- MgIrAgIn in F4̄3m, No. 216: r²SCAN electron-phonon coupling constant λ 0.349, electrons' mean free path at 300 K 14.05 nm
- Ta₅Nb₃Pt₂ in Amm2, No. 38: r²SCAN volume 17.4 Å³ per atom
- orthorhombic copper metagermanate, ε = -1.5% along [010], all other strain components zero: HSE06+D3(BJ) (remark: not the ground state) lowest optical phonon at the zone centre (negative if imaginary) 60.09 cm⁻¹
- rhombohedral perovskite lanthanum gallium oxide: PBEsol highest zone-centre vibration of the computed cell 699.5 cm⁻¹
- Ta₂Mo in P3̄m1, No. 164: r²SCAN density of states within about 0.2 eV of the Fermi level 0.970 states/eV per atom, Drude plasma energy (mean over directions) 6.769 eV, Drude plasma energy (in the basal plane) 6.976 eV, Drude plasma energy (along c) 6.333 eV, resistivity times mean free path, ρλ (mean over directions) 6.354 10⁻¹⁶ Ω m², resistivity times mean free path, ρλ (in the basal plane) 5.995 10⁻¹⁶ Ω m²
- Co2Ni3Ag in P4/mmm, +1.5% biaxial strain in the (001) plane, other dimensions held: r²SCAN lowest optical phonon at the zone centre (negative if imaginary) 80.70 cm⁻¹
- MoP in P-6m2, +0.8% uniaxial strain along [1-100]: HSE06 theoretical band gap 0.00 eV [measured: unstrained MoP (P-6m2): band gap = 0 eV (a metal, no gap)]
- TaPd₅ in Cmmm, No. 65: r²SCAN (remark: without LO-TO splitting) highest zone-center phonon frequency 215 cm⁻¹